DFT results

fluorite-type LaH2 (space group Fm-3m) by PET-OMat-S (machine-learned potential) -> volume 15.1 Å³ per atom [experiment: volume 15.17 Å³/atom (diffraction)]
B<sub>2</sub>AsBi (space group #115) by HSE03 -> calculated band gap 0.72 eV
Zn2SSe (space group P3m1), +1.6% biaxial strain in the (0001) plane by Stillinger-Weber (force field) -> energy relative to the unstrained cell 4.504 meV/atom, mean in-plane stress, positive in tension 2.086 GPa
CuAu-ordered GaAlN2 (space group P-4m2) by PBEsol -> calculated smallest direct gap 2.800 eV